PET-OMat-S (machine-learned potential) gives Ni3RuLu2 (space group R-3m, rhombohedral) (-2.4% biaxial strain in the (10-10) plane) an average volume per atom of 14.9 Å³/atom.
PET-OMAD-S (machine-learned potential) predicts that ordered Sr0.25Ba0.75S (space group P4/mmm, tetragonal) has an average volume per atom of 30.7 Å³/atom.
HSE06 predicts that HfCdN2 (space group R-3m, rhombohedral) (-1.6% biaxial strain in the (0001) plane) has an average volume per atom of 12.3 Å³/atom.
r²SCAN gives Rh3V2Mg (space group P4/mmm, tetragonal) an average volume per atom of 14.1 Å³/atom.
MS-PBEl gives Rb2TeO2F4 (space group I4/m, tetragonal) (-1.6% uniaxial strain along [001]) an average volume per atom of 21.4 Å³/atom.
GGA-PBEsol predicts that ZrMg2O4 (space group Imma, orthorhombic) has an average volume per atom of 11.8 Å³/atom.
HSE06 predicts that Sc4GeSe2P (space group P2/m) has an average volume per atom of 20.1 Å³/atom.
PET-OMat-S (machine-learned potential) predicts that W2V (space group P-3m1, trigonal) has an average volume per atom of 15.3 Å³/atom.
r²SCAN gives SrBaKO6I (space group R3, rhombohedral) an average volume per atom of 18.2 Å³/atom.
PET-OMat-S (machine-learned potential) predicts that GaIn4P2Sb3 (space group R3m, rhombohedral) (+1.6% biaxial strain in the (0001) plane) has an average volume per atom of 31.8 Å³/atom.
r²SCAN predicts that CaLiSb (space group P4/nmm, tetragonal) has an average volume per atom of 25.1 Å³/atom.
PET-MAD-S 1.6 (machine-learned potential) gives ordered Sr0.75Ca0.25O (space group Cmmm, orthorhombic) an average volume per atom of 16.4 Å³/atom.
SevenNet-0+D3(BJ) (machine-learned potential) predicts that Be2Sn2P3As (space group C2) (+2.4% biaxial strain in the (001) plane) has an average volume per atom of 20.2 Å³/atom.
PET-OMat-S (machine-learned potential) gives Ca5SrS6 (space group C2/m, monoclinic) an average volume per atom of 24.1 Å³/atom.
GGA-PBEsol predicts that Ba2SH2 (space group P-3m1, trigonal) has an average volume per atom of 24.9 Å³/atom.
vdW-DF3-opt2 predicts that Hf2B (space group R3m, rhombohedral) has an average volume per atom of 15.9 Å³/atom.
MACE-MPA-0 (machine-learned potential) predicts that Ruddlesden-Popper SnBa2O4 (space group I4/mmm, tetragonal) (-1% uniaxial strain along [110]) has an average volume per atom of 16.9 Å³/atom. Experiment gives unstrained SnBa2O4 (I4/mmm) a volume of 16.17 Å³/atom (diffraction).
HSE06 gives SnScMg2 (space group P4/mmm, tetragonal) an average volume per atom of 21.7 Å³/atom.
GGA-PBEsol predicts that Zn2CuMo (space group P4/mmm, tetragonal) has an average volume per atom of 13.3 Å³/atom.
optPBE-vdW predicts that Ti3InB (space group Pm-3m) has an average volume per atom of 16.4 Å³/atom.
HSE06 gives Cu5Au3 (space group Cmmm, orthorhombic) an average volume per atom of 14.2 Å³/atom.
PET-OMat-S (machine-learned potential) gives MoNaCl6 (space group R-3, rhombohedral) an average volume per atom of 27.5 Å³/atom.
r2SCAN+SOC predicts that AgZrNb (space group I4mm, tetragonal) has an average volume per atom of 19.2 Å³/atom.
GGA-PBEsol predicts that SnCu4Ni (space group F-43m, cubic) has an average volume per atom of 12.9 Å³/atom.